DFT results

HSE06 hybrid DFT run on Ag₂ScSi₂ in I4/mmm finished: formation enthalpy = -0.25 eV per atom
DFT-LDA run on C₂Ge₂Pb₅Sn in R3m finished: density of states within about 0.2 eV of the Fermi energy = 0.417 states/eV per atom
DFT-LDA run on carborundum in Cmmm, at 6 GPa (remark: doubtful: the k-mesh, or the interpolation on it, may be too coarse; without LO-TO splitting) finished: ω_max(Γ) = 1473 1/cm; vs lab value: SiC (3-layer polytype, F-43m) at ambient pressure: highest zone-centre phonon = 795 cm⁻¹ (Raman)
DFT (PBEsol) run on CaCuZn in P4/nmm finished: bulk modulus B = 49 GPa